First-principles data

PBE+D2 run on tetragonal FeTe (P4/nmm), sheet, 2 layers finished: workfunction = 4.3 eV; vs experimental value: FeTe (P4/nmm): work function 4.43 eV (film, 10 layers, (001) face, UPS)
HSE06@PBE run on Ga2O3, (100)-oriented film, thickness ≈ 12 Å, Al substituted for the outermost Ga finished: calculated smallest valence-to-conduction band gap at the same k-point = 4.333 eV
PBEsol run on WTiBSe (P-6m2, No. 187) finished: lattice constant a = 3.291 Å, cell parameter along the c axis = 11.69 Å
rev-vdW-DF2 run on Sn3SSe5 (P31m, No. 157), point defect V(Sn)^0, relative to the pure elements, supercell of 27 atoms (remark: doubtful: the cell, or its vacuum, may be too small for this result) finished: defect formation energy = 2.7 eV
PBE+D3(BJ) run on ordered Al0.5Ga0.5Te0.5Se0.5 (P3m1, No. 156) finished: electron effective mass m* = 0.13 m_0
PET-OMAD-S+D3(BJ) (machine-learned potential) run on ZnK4As2 (R-3m, No. 166) finished: formation energy from the elements = -0.4 eV/atom
PBE run on (110)-oriented NiCoB surface (Fmmm, No. 69), slab thickness = 7.2 Å finished: surface energy σ = 2.5 J m⁻²
PBE run on tetragonal WSi2 (I4/mmm), Mo substituting for W, 1 in 9 finished: ΔE_sub = -0.5 eV
PBE run on ordered PtGe0.5Si0.5 (P21/m, No. 11) finished: average DOS within approximately ±0.4 eV of the Fermi level = 0.281 states/eV per atom
PBEsol run on (10-10)-oriented Al3In2ScN6 surface (P31m, No. 157), slab thickness = 14.8 Å finished: surface energy σ = 1.5 J m⁻²
r2SCAN run on (100)-oriented beta-GaInO3 surface, slab thickness = 12.7 Å finished: electron affinity = 4.5 eV
PBE run on HfMnO3 (R3c, No. 161), point defect Ga(Mn), 1/8 substitution finished: lattice constant a = 5.396 Å, cell parameter along the c axis = 14.48 Å, ⟨d⟩ from the doped site to its 6 NNs = 2.303 Å, per-atom volume change ΔV/V_0 = 0.505 %
RPBE run on (110)-oriented BN surface (F-43m, No. 216), slab thickness = 7.6 Å (remark: doubtful: it includes the strain energy of another functional's geometry) finished: surface energy σ = 2.5 J m⁻²
PBEsol run on InLiO (P4/mmm), neutral In-on-Li antisite, under -1.5% of biaxial strain in the (001) plane (on the ordered crystal's own axes), 24-atom cell finished: average outward displacement of the defect's nearest neighbors = 0.037 Å, largest displacement of a host atom = 0.077 Å
HSE06@PBE run on Ga2PAs (P3m1), (11-20) surface, 5.9 Å film finished: calculated E_gap = 1.5 eV; vs experimental value: bulk Ga2PAs (alloy, F-43m): band gap 2.0 eV (300 K)
LDA run on (11-20)-oriented AlGa2As3 surface (P3m1, No. 156), slab thickness = 4.1 Å finished: electron affinity = 3.7 eV
PBEsol run on CuPt-ordered GaAs0.5Sb0.5 finished: formation energy from the elements = -0.2 eV/atom
SCAN run on InAs, point defect Ge(As), x_Ge = 25% (remark: doubtful) finished: total magnetization of the cell = 0.458 μ_B, maximum site-projected spin moment = 0.109 μ_B
PET-OMAD-S (machine-learned potential) run on GaAl4P3As2 (R3m), (11-20) surface, 5.9 Å film finished: surface energy σ = 0.9 J m⁻²
r2SCAN run on (11-20)-oriented NbTiC surface (P3m1, No. 156), slab thickness = 4.6 Å finished: workfunction = 3.4 eV
r2SCAN run on TiTaSi2, (010)-oriented film, ~10 Å thick, indexed on the ordered crystal's axes, outermost Ta replaced by V finished: workfunction = 4.2 eV
PBEsol run on GaAlAs2 (R3m), (11-20) surface, 4.0 Å film finished: electron affinity = 3.8 eV
HSE06 run on CrSiTe3, 2D slab finished: calculated E_gap = 1.1 eV
PET-OMAD-S (machine-learned potential) run on CdZnSe2 (P3m1), (11-20) surface, 8.4 Å film finished: surface energy σ = 0.3 J m⁻²